When a nickel-for-aluminum substitution (12-fold site) in φ-Mn₃Al₁₀ (1 in 20) is calculated with HSE06, the N(E) within ~0.4 eV of EF is 0.355 states/eV per atom, the spin polarisation of the electronic states near the Fermi level is -7.33 %, the total spin magnetic moment of the cell is 18.72 μB and the largest local magnetic moment (spin contribution) is 3.479 μB.

When Ni₂Si (dinickel silicide) in P6̄2m, No. 189 is calculated with PBEsol, the atomic volume is 10.7 Å^3/atom. When Ni2Si (P63/mmc) is measured, the volume is 10.22 Å³/atom (diffraction).

When Li₅Y₃ in Amm2, No. 38 is calculated with PBEsol, the Y–neighbour distance averaged over the 12 closest atoms is 3.312 angstrom.

We ran PBEsol on a neutral Y vacancy (site 1 of 2) in SrY2Te4 in P2/m (28-atom cell) (remark: doubtful) and found that its total spin magnetic moment of the cell is 1 μB and its largest local magnetic moment (spin contribution) is 0.078 μB.

When Al₆P₅Sb(100) surface in C2, No. 5 (11.8 Å film) is calculated with PBEsol+D3(BJ), the CBM depth below vacuum is 4.47 eV.

When a palladium-for-ruthenium substitution in LaRu₂Ga₂ in I4/mmm, No. 139 (1 in 10) is calculated with r²SCAN+D3(BJ)-ATM, the substitution energy is -1.51 eV.

We ran r²SCAN+rVV10+SOC on a nitrogen-for-selenium substitution in rocksalt lead monoselenide in Fm3̄m, No. 225 (1 in 16) (remark: doubtful: it includes the strain energy of another functional's geometry) and found that its substitution energy is 3.73 eV.

We ran HSE06 on Cs₂MoOCl₅ in I4mm, No. 107 and found that its calculated largest Eg near the Fermi energy is 2.667 eV, its calculated highest occupied to lowest unoccupied eigenvalue gap is 2.667 eV and its largest local magnetic moment (spin contribution) is 0.500 μB.

We ran PBEsol on MgTl₂ZnF₆ in P4/mmm, No. 123 and found that its static dielectric constant ε0 is 18.6.

When Cs₈LiNi₁₁S₁₆ in Amm2, No. 38 is calculated with r2SCAN, the unit cell dimension a is 30.69 angstrom, the cell parameter along the b axis is 5.827 angstrom and the lattice constant c is 10.22 angstrom.

We ran r²SCAN+rVV10 on Mn substituting for Ni in Ti4NiCu in P4/mmm (1 in 4) and found that its substitution energy is 0.67 eV.

When a neutral rubidium-on-cesium antisite defect in CsRb₂MgBr₅ in Immm, No. 71 (36-atom cell) is calculated with HSE06, the calculated largest Eg near the Fermi energy is 4.905 eV and the calculated highest occupied to lowest unoccupied eigenvalue gap is 4.905 eV.

We ran r2SCAN on a (110)-oriented surface of galena (lead monosulfide) in Fm3̄m, No. 225 (10.4 Å film) and found that its ionisation energy is 4.44 eV. In the lab, PbS (Fm-3m) shows an ionisation energy of 5 eV (photoemission threshold).

We ran TASK on Hf₃Rh₂PdGaAl₂(010) surface in Amm2, No. 38 (18.6 Å film) and found that its calculated energy gap is 0.00 eV.

We ran PBEsol on ZrAg₂In(110) surface in P4mm, No. 99 (4.5 Å film) and found that its surface formation energy is 1.20 J/m2.

We ran PBEsol on MnCoFe₃Ni₃ in I4mm, No. 107 and found that its magnetization M is 1.55 μB per atom.